Computed values

RuAg2Br6 (Fm-3m), on the lattice of K2RuBr6 by PBEsol+SOC -> computed E_gap 0.00 eV
niobium diarsenide (NbAs2) (C2/m), +1.5% biaxial strain in the (001) plane by mBJ -> computed E_gap 0.00 eV [measured: unstrained NbAs2 (C2/m): band gap = 0 eV (a metal, no gap)]
BaLa3Pd (Pm-3m), on the lattice of BaSr3Pd by LDA -> computed E_gap 0.00 eV
Zn3HgCd2O6 (P3m1), on the lattice of Mg2HgZn3O6 by CAM-B3LYP -> computed E_gap 3.26 eV
MoNaLiO4 (I-4) by DD-r2SCANH -> computed E_gap 8.51 eV
RbSiH2 (C2), +2% biaxial strain in the (100) plane, other dimensions held by HSE06 -> computed E_gap 2.85 eV
In4NAs3 (Amm2) by mBEEF -> computed E_gap 0.00 eV
GaAuSiSe4 (I-4) by PBEsol+U -> computed E_gap 1.03 eV
PtW4 (R-3m) by rev-vdW-DF2 -> computed E_gap 0.00 eV
Mo2WS5Te (P3m1), +1% biaxial strain in the (0001) plane by r²SCAN -> computed E_gap 0.00 eV
GaCuPdIr (F-43m) by LDA -> computed E_gap 0.00 eV
InCuBeSe3 (Cm) by PBEsol -> computed E_gap 0.32 eV